- α-cristobalite GeO₂ (P4₁2₁2, No. 92): PW91 theoretical band gap 3.14 eV; vs measured: GeO2 (rutile, P42/mnm): band gap 4.68 eV (10 K, optical absorption)
- Ni₂Co₃Si₁₀ (R-3m, No. 166), -3% [1-100] uniaxial strain: PBEsol theoretical band gap 0.00 eV
- ZnAg (R-3m, No. 166): r2SCAN+rVV10 density of states within about 0.2 eV of the Fermi level 0.255 states/eV per atom, mean Fermi velocity 13.19 10⁵ m/s
- Cr₂ZrN₃ (I4/mmm, No. 139): PBEsol (remark: not the ground state; without LO-TO splitting) highest zone-center phonon 631 cm⁻¹
- ZrNbMo2N4 (P2/m), -0.75% biaxial strain in the (001) plane: PBEsol volume 10.4 Å³ per atom
- hexagonal La₂O₃: PBEsol volume 16.0 Å³ per atom; vs measured: La2O3 (Ia-3): volume 18.62 Å³/atom (diffraction)
- PdCo2NiSi8 (C2/m): GFN1-xTB (tight binding) volume 14.7 Å³ per atom
- WNb₃O₈ (C2/m, No. 12): PET-OMat-S (machine-learned potential) volume 12.4 Å³ per atom